Ba₂Ge (Fm3̄m, no. 225)
functional: G₀W₀@HSE06 with spin-orbit coupling
signed inversion gap at the G0W0 level (negative when bands are inverted): 0.54 eV
classification margin from one-shot GW: 0.54 eV

MoIn₂O₆ (C2/c, no. 15)
functional: r2SCAN meta-GGA
density ρ: 6.46 g/cm3
decomposition energy ΔE_d (compound minus competing phases): 49 meV atom⁻¹
cohesion energy: 4.98 eV atom⁻¹

CuFeO2 (Pca21)
functional: r²SCAN+U
B_0: 61 GPa
experiment: CuFeO2 (R-3m): bulk modulus 148 GPa (powder, high-pressure X-ray diffraction)

MoAlLi₂O₄ (R3̄m, no. 166)
functional: r²SCAN+U
remark: the magnetic order is undecided
maximum magnetic moment on an individual atom: 0.20 μ_B
magnetization: 0.06 T
magnitude of the spin polarization at the Fermi level: 7 %
energy of the lowest non-ferromagnetic order relative to the ferromagnetic state: 0.0 meV per magnetic atom

LaBaLiTeO₆ (R3, no. 146)
functional: HSE06 hybrid DFT
calculated min. direct gap: 5.46 eV
calculated SOC-corrected band gap: 5.32 eV

ScCuSrSe₃ (Cmcm, no. 63)
functional: r²SCAN+rVV10
calculated band gap E_g: 0.91 eV

Ta₃SrO₄ (I4/mcm, no. 140)
functional: r2SCAN meta-GGA
formation enthalpy: -2.19 eV atom⁻¹

V₂ZrO₅ (Cmcm, no. 63)
functional: r²SCAN+U+rVV10
maximum magnetic moment on an individual atom: 1.49 μ_B
magnetization: 0.00 T
energy of the lowest non-ferromagnetic order relative to the ferromagnetic state: -11 meV per magnetic atom

Zr₂CuO₅ (C2, no. 5)
functional: r2SCAN meta-GGA
maximum magnetic moment on an individual atom: 0.66 μ_B
magnetization: 0.03 T
energy of the lowest non-ferromagnetic order relative to the ferromagnetic state: -57 meV per magnetic atom

GaP₃N₆ (P1̄, no. 2)
functional: r²SCAN+rVV10
formation enthalpy: -0.57 eV atom⁻¹

BiInAu₄Cs₄ (I4̄, no. 82)
functional: HSEsol
formation enthalpy: -0.22 eV atom⁻¹

Co₈Mn₄Si₃B (Pm3̄m, no. 221)
functional: r2SCAN meta-GGA
density ρ: 7.76 g/cm3
decomposition energy ΔE_d (compound minus competing phases): 101 meV atom⁻¹
cohesion energy: 4.77 eV atom⁻¹
electronic density of states at the Fermi level N(E_F): 0.32 per eV per atom